MACE-MPA-0 (machine-learned potential) predicts that tetragonal Sr2ZrNbO6 (P4/m) has an arithmetic mean of the Voigt and Reuss shear moduli of 75.38 GPa, an E_VRH of 193.0 GPa, a c11 of 217.5 GPa, a c12 of 96.10 GPa, a c13 of 97.28 GPa and a c33 of 321.4 GPa.

Experiment gives CoSi2 (Fm-3m) a formation enthalpy of -24.6 kcal/mol, or -0.356 eV/atom (298 K). GGA-PBE gives tetragonal cobalt disilicide (I4/mmm) a formation energy from the elements of -0.11 eV/atom.

vdW-DF-C09 gives FePt2Ni (P4/mmm) a net magnetic moment μ of 1.19 μB per atom.

GGA-PBE gives monoclinic RuV2NbO8 (Cm) an average DOS within approximately ±0.4 eV of the Fermi level of 0.331 states/eV per atom, a spin polarization near EF of 50.89 % and a maximum local spin moment of 0.801 μB.

PET-MAD-S 1.6+D3(BJ) (machine-learned potential) predicts that tetragonal AgCuCl2 (P-4m2) has a volume of 19.2 Å³ per atom.

When MnF2 (P42/mnm) is measured, the volume is 13.11 Å³/atom (diffraction). r²SCAN gives rutile MnF2 (P42/mnm) a volume of 13.0 Å³ per atom.

GFN1-xTB (tight binding) predicts that W4S3Se5 (P3m1) (+1% biaxial strain in the (0001) plane) has an electron effective mass m* of 0.66 m_e.

r2SCANh predicts that cubic Tl3NbSe4 (I-43m) has a calculated band-gap energy of 2.64 eV.

GGA-PBEsol gives tetragonal CdZnS2 (P-4m2) (at 1.5 GPa) a harmonic average of the effective mass of holes over crystal directions of 0.317 m_e.

GGA-PBE gives WMoO6 (Pmm2) (-1.2% biaxial strain in the (001) plane) (remark: doubtful) a strain energy per atom of 5.305 meV/atom.

GGA-PBEsol predicts that tetragonal WReO6 (P4/mmm) (+3% uniaxial strain along [001], other dimensions held) has a calculated band-gap energy of 0.00 eV.

PBE+U gives orthorhombic KLiMnO3 (Cmcm) a maximum local spin moment of 2.940 μB.

SevenNet-0 (machine-learned potential) predicts that tetragonal ScInN2 (P4/mmm) (at 1.5 GPa) has a volume of 12.2 Å³ per atom.

As measured, Fe (Fm-3m) has a volume of 11.58 Å³/atom (diffraction). r²SCAN gives fcc Fe (Fm-3m) (remark: not the ground state; doubtful) a volume of 12.2 Å³ per atom.

vdW-DF2 predicts that MgLa2TiO6 (P21/c) (remark: doubtful) has a harmonic average of the effective mass of holes over crystal directions of 1.364 m_e.

GGA-PBE gives tetragonal InAuP2 (P-4m2) (on the lattice of InGaP2) an average DOS within approximately ±0.2 eV of the Fermi level of 0.458 states/eV per atom and an average Fermi velocity of 6.567 10⁵ m/s.